Calculations on cubic In₂ZnS₄ with PBEsol+D3(BJ) yield a volume of 20.5 Å³ per atom. In experiments on In2ZnS4 (Fd-3m), the volume is 21.21 Å³/atom (diffraction).
With PET-OMAD-S (machine-learned potential), we obtain for half-Heusler CdLiAs a volume of 20.2 Å³ per atom.
Calculations on InSe (space group Pnnm, no. 58) with PET-MAD-S 1.6+D3(BJ) (machine-learned potential) yield a volume of 26.5 Å³ per atom.
Calculations on zinc-blende GeC (space group F4̄3m, no. 216) with PET-OMat-S (machine-learned potential) yield a volume of 12.2 Å³ per atom.